compound  symmetry  system  functional  volume [Å³/atom]  measured
iron monoboride (FeB)  Pnma, No. 62  -3% uniaxial strain along [100]  GGA-PBEsol  7.7  unstrained FeB (Pnma): volume = 8.23 Å³/atom (300 K, diffraction)